DFT results

Within r2SCAN meta-GGA, Ta4NbVN6 (P-6) is found to have a density of electronic states g(E) within roughly 0.4 eV on either side of the Fermi level of 0.173 states/eV per atom.
Within evGW0@r2SCAN, AgAlCl3Br (P1) (on the lattice of AgGaCl3Br) is found to have a computed lowest direct bandgap of 6.659 eV.
Within HSE03+SOC, ZrAs (R3m) (remark: doubtful: it includes the strain energy of another functional's geometry) is found to have a ΔE (vs. P63/mmc phase) of 39.25 meV atom⁻¹.
Within r2SCAN meta-GGA, MgBeSe2 (P-4m2) is found to have a Debye temperature from elastic wave velocities of 334.4 K.
In2B2AsP3 (P3m1) was studied in r2SCAN meta-GGA, where its D_calc equals 4.719 g/cc, its average nearest-neighbour interatomic distance equals 2.125 Å, its lattice constant a equals 3.113 Å, its c-axis lattice parameter equals 17.57 Å and its average nearest-neighbor distance at the 4-coordinate B site equals 1.939 Å.
Within rMS-RPBEl, ordered BaS0.25Se0.75 (Pmmm) is found to have a mh* (harmonic average over directions) of 0.584 mₑ.
SrPd4Ag (F-43m) was studied in r2SCAN+SOC, where its ΔHf equals -0.34 eV/atom.
SrAgAl2Si (Imm2) was studied in r2SCAN meta-GGA, where its volume equals 20.8 Å3/atom.
MgMnCo2 (P4/mmm) was studied in TM, where its total magnetic moment per atom equals 0.87 μ_B/atom.
Within PET-OMAD-S (machine-learned potential), Mg2Sc6O (Fm-3m) is found to have a modulus of rigidity (Hill average) of 35.20 GPa, a Young's modulus (Voigt–Reuss–Hill average) of 88.78 GPa, an elastic tensor component C11 of 88.30 GPa, an elastic tensor component C12 of 48.78 GPa, an elastic tensor component C44 of 51.79 GPa and an isotropic Poisson ratio (VRH) of 0.261.
Within HSE06 hybrid DFT, VAl2 (Cmmm) is found to have a Debye temperature from elastic wave velocities of 623.9 K.
Within r2SCAN meta-GGA, LaPt4Al3 (R-3m) is found to have a lowest zone-centre optic mode frequency (negative when imaginary) of 67.43 cm^-1.
WRh3 (P63/mmc) was studied in HSE06 hybrid DFT, where its ΔHf equals -0.35 eV/atom.
Ti4TaCo3 (P4/mmm) (-0.8% uniaxial strain along [110]) was studied in r2SCAN meta-GGA, where its volume equals 14.0 Å3/atom.
Within r2SCAN meta-GGA, Li2ZnSiTe4 (I-42m) is found to have a ΔHf of -0.61 eV/atom.
Within r2SCAN meta-GGA, B3As2Sb (P3m1) (-2.25% biaxial strain in the (10-10) plane) is found to have a c-axis lattice parameter of 8.393 Å, a D_calc of 5.750 g/cc, an average nearest-neighbour interatomic distance of 2.062 Å, a shortest bond length from As to its first coordination sphere of 2.018 Å, a longest As bond length in the first coordination shell of 2.128 Å and a strain perpendicular to the (10-10) plane of 0.768 %.
LiRuIn2 (Fm-3m) was studied in r2SCAN meta-GGA, where its volume equals 16.9 Å3/atom. Measurements on it find a volume of 16.69 Å³/atom (diffraction).
Within r2SCAN+rVV10, Sr2MnHgO2Se2 (Cm) is found to have a maximum site-projected spin moment of 3.881 Bohr magnetons.
Na2MgZrS4 (P2/m) was studied in DFT (PBEsol) (remark: doubtful), where its total (electronic + ionic) dielectric constant equals 24.3.
Nb5Mo3 (P4/mmm) (at 1.5 GPa) was studied in r2SCAN meta-GGA, where its lattice constant a equals 3.225 Å, its c-axis lattice parameter equals 12.98 Å, its D_calc equals 9.258 g/cc, its average nearest-neighbour interatomic distance equals 2.767 Å, its shortest bond length from Mo to its first coordination sphere equals 2.756 Å and its longest Mo bond length in the first coordination shell equals 2.796 Å.
Li2PtO3 (C2/m) (+0.75% uniaxial strain along [100]) was studied in DFT (PBEsol), where its energy difference ΔE with respect to the unstrained lattice equals 0.263 meV atom⁻¹ and its uniaxial stress (tension positive) equals 1.208 GPa.
Within r2SCAN+D3(BJ), ZrSe2Br2 (C2/m) is found to have a mh* (harmonic average over directions) of 1.672 mₑ.
Within r2SCAN+rVV10, TiSeTe (P3m1) is found to have a density of electronic states g(E) within roughly 0.2 eV on either side of the Fermi level of 0.364 states/eV per atom and a ⟨vF⟩ of 3.308 10⁵ m/s.
ZnTe (P6422) (+2.25% shear strain between [0001] and [1-100]) was studied in HSE06 hybrid DFT (remark: without LO-TO splitting), where its top zone-centre optical mode equals 195 cm^-1. Experimentally, unstrained ZnTe (zinc blende, F-43m) has a highest zone-centre phonon of 177 cm⁻¹ (single crystal, 300 K, off-resonance Raman).
rock salt BaTe (+3% biaxial strain in the (110) plane) was studied in LAK (remark: without LO-TO splitting), where its top zone-centre optical mode equals 90 cm^-1.
Within DFT (PBEsol), Ba2MgCaSe4 (P2/m) is found to have a volume of 28.6 Å3/atom.
Within DFT (PBEsol), Ta2TiVSi4 (Pmm2) is found to have a volume of 14.7 Å3/atom.
B7P2As3Sb2 (R3m) (+3.6% biaxial strain in the (11-20) plane) was studied in HSE06 hybrid DFT, where its volume equals 15.1 Å3/atom.
NbPt2S6 (C2/m) was studied in DFT (PBEsol) (remark: doubtful: it includes the strain energy of another functional's geometry), where its ΔHf equals -0.58 eV/atom.
Within DFT (PBEsol), Ni2P (I4/mcm) (at 8 GPa) is found to have a volume of 10.6 Å3/atom. Experiment gives Ni2P (P-62m) at ambient pressure a volume of 11.17 Å³/atom (diffraction).
Within DFT (PBEsol), Ba2TlTaO6 (Fm-3m) (-1.6% uniaxial strain along [001]) is found to have an energy difference ΔE with respect to the unstrained lattice of 2.234 meV atom⁻¹ and a uniaxial stress (tension positive) of -3.048 GPa.
K2NiF4-type Ba2ZrO4 (-3% biaxial strain in the (001) plane) was studied in rVV10, where its computed E_gap equals 3.29 eV.